Computed values

crystal	symmetry	system	functional	remark	result	lab value
TiSn2Se6	C2/m	-	PBE+D3(BJ)	-	average spacing between neighboring layers 5.830 angstrom	-
ordered Sr<sub>3</sub>Mg<sub>0.5</sub>Cd<sub>0.5</sub>IrO<sub>6</sub>	R32	-	r2SCAN	-	maximum site-projected spin moment 0.432 μB	-
BN	F-43m	(110) surface, 5.1 Å film	HSE06@PBE	-	theoretical band gap 4.06 eV	bulk BN (zincblende, F-43m): band gap = 6.4 eV (300 K, indirect)
ordered HgS<sub>0.5</sub>Se<sub>0.5</sub> (11-20)	P3m1	film thickness 6.4 Å	PBE	-	IP 5.62 eV	-
rutile (O<sub>2</sub>Ti)	-	(1 1 0) facet, film thickness 12.9 Å	PET-MAD-S 1.6+D3(BJ) (machine-learned potential)	-	surface energy per unit area 0.85 J m-2	O2Ti (rutile, P42/mnm): mean surface energy = 2.2 J/m² (calorimetry)
AlGa<sub>2</sub>N<sub>2</sub>P	P3m1	substitutional oxygen impurity at the nitrogen site (site 4 of 4), 1 in every 12 substituted	SevenNet-0 (machine-learned potential)	doubtful: it relaxed to a cell whose proportions differ from the given one's by over 8%	substitution energy -1.80 eV	-
CdZnO2	R-3m	Cl substituting for O, 25% Cl	r2SCAN	-	lattice parameter a 3.203 angstrom; c lattice constant 19.25 angstrom; average distance from the impurity site to the 6 nearest atoms 2.807 angstrom; lattice volume change on a per-atom basis 26.06 %	-
HfTiN2	P4/mmm	-	PBE	-	lattice parameter a 3.126 angstrom; c lattice constant 4.406 angstrom	-
rock-salt NZr (1 1 0)	-	film thickness 9.7 Å	r2SCAN	-	E<sub>vac</sub> − E<sub>F</sub> 2.65 eV	NZr (Fm-3m): work function = 3.9 eV
InAl2P3	Imm2	(100) surface, 7.9 Å film	r2SCAN	-	IP 5.87 eV	-
ordered ZrSn<sub>0.5</sub>Ge<sub>0.5</sub>O<sub>4</sub>	I-42m	-	r2SCAN	-	Θ<sub>D</sub> (elastic) 517.6 K	-
CaCl<sub>2</sub>	Fm-3m	neutral oxygen interstitial, 24-atom supercell, Cl-rich conditions	PBEsol	-	formation energy 0.66 eV	-
cotunnite (Cl<sub>2</sub>Pb)	Pnma	-	PET-OMAD-S (machine-learned potential)	-	average volume per atom 25.6 Å3/atom	volume = 25.91 Å³/atom (diffraction)
ordered Mg<sub>0.5</sub>Zn<sub>0.5</sub>O (0 1 0)	Cmmm	film thickness 3.9 Å	rigid-ion Morse (force field)	-	surface energy per unit area 3.03 J m-2	-
CdCr<sub>2</sub>S<sub>4</sub>	I4<sub>1</sub>/amd	substitutional aluminum impurity at the cadmium site, 1 in every 4 substituted	LAK	doubtful: the moment doesn't fit the electron count, so bands are partly filled on this k-mesh	total spin moment m<sub>s</sub> of the cell 24.89 μB; maximum site-projected spin moment 3.162 μB	-
H<sub>3</sub>LuO<sub>3</sub>	P6<sub>3</sub>	substitutional strontium impurity at the lutetium site, 1 in every 4 substituted	r2SCAN	-	total spin moment m<sub>s</sub> of the cell 0.960 μB; maximum site-projected spin moment 0.083 μB	-